Computed values

| Formula | Space group | Case | Functional | Result | measured |
|---|---|---|---|---|---|
| InAlO3 | Pm-3m | - | revTPSS | formation enthalpy -1.9 eV per atom | - |
| fcc nickel | - | uniaxial [001] strain of +1.6%, laterally clamped | PBEsol | DOS within ~0.2 eV of EF 1.679 states/eV per atom; average electron speed at the Fermi level 2.808 10⁵ m/s; spin polarization around the Fermi energy -79.69 %; largest atomic spin magnetic moment 0.632 Bohr magnetons; strain-induced change in total energy 2.398 meV per atom; uniaxial stress (+ tensile, − compressive) 4.846 GPa | unstrained Ni (Fm-3m): ordered moment 0.62 μB (for Ni, neutron scattering) |
| perovskite potassium magnesium fluoride | Pm-3m | - | HSE06@PBE | calculated Eg (direct) 9.834 eV | - |
| Pt3Ni3GeSi2 | I-4m2 | +1.5% isotropic strain within the (001) plane | r²SCAN | DOS within ~0.2 eV of EF 0.362 states/eV per atom | - |
| Hf4Sn2SiGeO16 | P-4m2 | - | PBEsol | volume per atom 12 Å³/atom | - |
| InZnSiN3 | Cc | -1.2% isotropic strain within the (001) plane | GLLB-SC | calculated Eg (direct) 3.108 eV | - |
| BaCd3O4 | Pm-3m | - | PBE | DOS within ~0.2 eV of EF 0.143 states/eV per atom | - |
| NbNiSi | F-43m | - | revTPSS | DOS within ~0.2 eV of EF 0.872 states/eV per atom; average electron speed at the Fermi level 3.281 10⁵ m/s | - |
| PbSiSb2 | R3m | - | rev-vdW-DF2 | formation enthalpy 0.3 eV per atom | - |
| LiAl5S8 | F-43m | - | PBE0 | calculated E_gap 3.9 eV | - |
| Sn2GeSi3N8 | Pm | - | PBEsol | formation enthalpy -0.5 eV per atom | - |
| ordered Mg0.75Zn0.25O | Pm-3m | - | HSE06 | calculated E_gap 4.1 eV | - |